Calculated properties

We ran DFT-r2SCAN on BaMnN3 (No. 63) (remark: doubtful: the average over energy may be far from the value at the Fermi level itself, and can even change the other way) and found that its electronic DOS in a window of about ±0.2 eV centered on the Fermi energy is 0.431 states/eV per atom. Measurements on SiAs2 (Pbam) find a formation enthalpy of -11.1 kJ/mol (298 K, direct synthesis drop calorimetry). We ran DFT-r2SCAN on pyrite-type silicon diarsenide and found that its E_f is 0.02 eV atom⁻¹. We ran HSE06+D3(BJ) on tantalum(IV) sulfide (TaS2) (No. 166) (uniaxial strain ∥ [1-100]: -2.4%) and found that its lowest ω_opt(Γ) (< 0 if imaginary) is 238.6 1/cm. When Lu3O4Br (No. 123) is calculated with DFT-r2SCAN, the lowest ω_opt(Γ) (< 0 if imaginary) is -48.27 1/cm, the average ε_∞ is 4.152, the long-wavelength index of refraction (isotropic average) is 2.038 and the Δn (n_e − n_o) is -0.172. When La3Bi6SbAs2 (No. 12) (+1% biaxial strain in (010), no Poisson relaxation) is calculated with HISS+SOC, the theoretical E_g is 0.00 eV. We ran DFT-PBEsol on ordered Mg0.75Hg0.25Te (No. 215) and found that its maximum phonon frequency at Γ (simulation cell) is 263.5 1/cm. In the lab, K2SnCl6 (P4/mnc) shows a volume of 27.61 Å³/atom (diffraction). When potassium hexachlorostannate(IV) (K2SnCl6) (No. 164) is calculated with DFT-HSE06, the mean atomic volume is 30.9 Å3/atom. When NiGa2Al6 (P-62m) is calculated with DFT-HSE06, the mean atomic volume is 16.0 Å3/atom.